{"compound": "Zn3CdS4", "space_group": "P63mc", "method": "BLYP", "remark": "doubtful: it includes the strain energy of another functional's geometry", "CdS–ZnS mixing energy (P63mc endmembers as reference) [meV per atom]": 11.54}
{"compound": "triclinic Sc4GaB3O12", "space_group": "P-1", "method": "DFT-PBEsol", "bulk modulus B0 [GPa]": 78}
{"compound": "Ruddlesden-Popper barium orthostannate", "system": "[001]–[100] shear strain: +4.5%", "method": "DFT-HSE06", "calculated minimum direct band gap [eV]": 4.796, "E_strained − E_unstrained [meV per atom]": 4.754, "shear stress component [GPa]": 2.069}
{"compound": "cubic RhNiZn2", "space_group": "Fm-3m", "method": "mBEEF", "volume per atom [Å³/atom]": 12.6}
{"compound": "trigonal Cd2HgZn3S6", "space_group": "P3m1", "system": "-2% (10-10) biaxial strain", "method": "DFT-r2SCAN", "remark": "without LO-TO splitting", "ω_max(Γ) [1/cm]": 349}
{"compound": "orthorhombic lanthanum yttrium oxide", "space_group": "Pnma", "system": "+1.2% (001) biaxial strain", "method": "G0W0+BSE", "remark": "doubtful", "binding energy of the lowest zero-momentum exciton [eV]": 0.704, "spectral position of the lowest-energy bright exciton [eV]": 6.695, "real part of the complex refractive index at 589 nm with excitonic effects": 2.012}
{"compound": "hexagonal La3NiAl5", "space_group": "P-62m", "method": "DFT-HSE06", "DOS near EF (about ±0.2 eV) [states/eV per atom]": 0.381, "isotropic shear modulus μ (Hill approximation) [GPa]": 43.01, "Young's modulus (Voigt–Reuss–Hill average) [GPa]": 106.6, "elastic stiffness constant C11 [GPa]": 109.1, "elastic stiffness constant C12 [GPa]": 41.75, "elastic stiffness constant C13 [GPa]": 50.84}
{"compound": "rhombohedral HfNbC2", "space_group": "R3m", "method": "PET-OMat-S (machine-learned potential)", "min. optical phonon freq. at Γ (imag. as negative) [1/cm]": 139.8}
{"compound": "tetragonal CsKRb2Mg4P4", "space_group": "I4mm", "method": "DFT-PBEsol", "calculated bandgap [eV]": 1.60}
{"compound": "orthorhombic AuBiOTe", "space_group": "Cmme", "system": "P = 3 GPa", "method": "DFT-HSE06", "a [Å]": 5.683, "unit-cell edge length b [Å]": 5.734, "lattice parameter c [Å]": 10.27, "density [g/cm3]": 10.91, "average nearest-neighbor distance [Å]": 2.500, "minimum distance from O to its nearest neighbors [Å]": 2.349}
{"compound": "hexagonal LiAgF2", "space_group": "P63/mmc", "method": "DFT-PBEsol", "remark": "without LO-TO splitting", "ω_max(Γ) [1/cm]": 560}
{"compound": "In5GaP4Bi2", "space_group": "P3m1", "method": "DFT-PBEsol", "bulk modulus B0 [GPa]": 52}
{"compound": "rhombohedral CaPdAuZn", "space_group": "R3m", "method": "DFT-PBEsol", "elastic stiffness constant C13 [GPa]": 30.65, "elastic stiffness constant C33 [GPa]": 64.27, "elastic stiffness constant C44 [GPa]": 21.07, "direction-averaged Drude plasma frequency [eV]": 5.942, "bare in-plane plasma frequency ωp,ab [eV]": 6.545, "c-axis Drude plasma frequency [eV]": 4.498}
{"compound": "RbSrCaO6I", "space_group": "R3", "system": "at 10 GPa", "method": "HLE16", "one-third of the trace of the high-frequency dielectric tensor": 2.897, "isotropically averaged refractive index n(λ → ∞)": 1.702, "birefringence (ne − no)": 0.005}
{"compound": "Sr2Nb2O7", "space_group": "C2/m", "method": "DFT-r2SCAN", "volume per atom [Å³/atom]": 17.9, "observed": "Sr2Nb2O7 (Cmc21): volume 13.58 Å³/atom (diffraction)"}
{"compound": "monoclinic GaBAsSb", "space_group": "Cc", "method": "DFT (LDA)", "remark": "doubtful: it includes the strain energy of another functional's geometry", "ΔEf [eV/atom]": 0.07}